{"formula": "Ir2CoNiGe8", "sg": "I4/mmm", "xc": "LDA", "computed bandgap energy [eV]": 0.00}
{"formula": "TiPt5", "sg": "Cmmm, orthorhombic", "xc": "HSE06", "computed bandgap energy [eV]": 0.00}
{"formula": "RuSi2", "sg": "I4/mcm, tetragonal", "xc": "r2SCAN+rVV10", "computed bandgap energy [eV]": 0.00}
{"formula": "Nb2AlC", "sg": "Cm, monoclinic", "xc": "r2SCAN+SOC", "computed bandgap energy [eV]": 0.00, "expt.": "Nb2AlC (P63/mmc): band gap 0 eV (a metal, no gap)"}